{"compound": "Ag7Cr2F9", "space_group": "P3", "method": "r2SCAN meta-GGA", "ΔE_f [eV atom⁻¹]": -1.74}
{"compound": "TiO4H4", "space_group": "Aea2", "method": "a learned potential, which relaxed it where DFT didn't", "equilibrium volume predicted by a machine-learned interatomic potential [Å3/atom]": 7.77, "formation energy from geometry optimization with a machine learning interatomic potential alone [eV atom⁻¹]": -1.704, "MLIP E_hull (MLIP-relaxed structure) [meV atom⁻¹]": 129}
{"compound": "Tl4SnSe2S2", "space_group": "Cc", "method": "HSE06 hybrid DFT", "theoretical E_gap [eV]": 1.83}
{"compound": "Mg3Co8Ni12B6", "space_group": "Fm-3m", "method": "DFT (PBEsol)", "remark": "the magnetic order is undecided", "maximum on-site magnetic moment [Bohr magnetons]": 0.81, "saturation magnetisation μ_0M_s [T]": 0.32, "absolute value of the spin polarization at E_F [%]": 45, "lowest energy among non-FM spin configurations, referenced to FM [meV per magnetic atom]": 3}
{"compound": "SrCa2PbO", "space_group": "Pmma", "method": "r2SCAN meta-GGA", "ΔE_f [eV atom⁻¹]": -1.72}
{"compound": "lanarkite-type dilead molybdate", "method": "HSE06 hybrid DFT", "theoretical E_gap [eV]": 3.78, "expt.": "band gap = 4.25 eV (single crystal, optical absorption edge)"}
{"compound": "MoTcCl7", "space_group": "C2/m", "method": "r2SCAN+U", "ΔE_f [eV atom⁻¹]": -1.11}
{"compound": "Y2AgF7", "space_group": "R-3m", "method": "r2SCAN meta-GGA", "average volume per atom [Å3/atom]": 14.6}